Calculated properties

According to SCAN, a (0 0 1) slab of magnesium carbide (MgC2) [I4/mmm, No. 139] (16.9 Å thin film) has a calculated Eg of 2.37 eV.

Measurements on MgO (Fm-3m) find a band gap of 7.77 eV (reflectance). According to DFT-PBEsol, rocksalt MgO has a calculated Eg of 4.61 eV.

Experiment gives bulk AlAs (F-43m) a band gap of 2.16 eV. According to PBE0@PBE, a (1 1 0) slab of zincblende AlAs [F-43m, No. 216] (8.1 Å thin film) has a calculated Eg of 2.45 eV.

In experiments on LiF (Fm-3m), the band gap is 13.7 eV (single crystal, optical absorption). At the DFT-PBEsol level, B2 LiF shows a calculated Eg of 7.81 eV.